DFT results

## Pb₃S₂Se [No. 15], -0.8% biaxial strain in the (001) plane
LDA results
cell volume per atom: 25.8 Å³/atom

## ZrNiO₃ [No. 148]
HSE06 results
density ρ: 5.774 g/cm^3
average nearest-neighbor distance ⟨dNN⟩: 2.037 Å
a-axis length: 5.317 Å
cell length c: 13.95 Å
average distance between Zr and its 6 nearest neighbours: 2.108 Å

## γ-triphosphorus pentanitride, at 8 GPa
PBEsol results
cell volume per atom: 8.8 Å³/atom
expt.: P3N5 (Imm2) at ambient pressure: volume 9.25 Å³/atom (diffraction)

## K₂Se (potassium selenide) [No. 62]
r²SCAN+D4 results
minimum optical phonon frequency ω_min at the Γ point (imaginary modes negative): 35.72 1/cm
average high-frequency dielectric constant: 3.413
isotropically averaged refractive index n(λ → ∞): 1.847

## TaZrMo4 [F-43m]
r2SCAN results
minimum optical phonon frequency ω_min at the Γ point (imaginary modes negative): 130.0 1/cm

## La₆As₃P [No. 8]
AM05 results
theoretical electronic band gap: 0.00 eV

## In₂Ba [No. 191]
PBEsol results
Debye temperature derived from elastic moduli: 179.0 K

## MgLi₂GeTe₄ [No. 82]
mBEEF results
theoretical minimum vertical band gap: 1.854 eV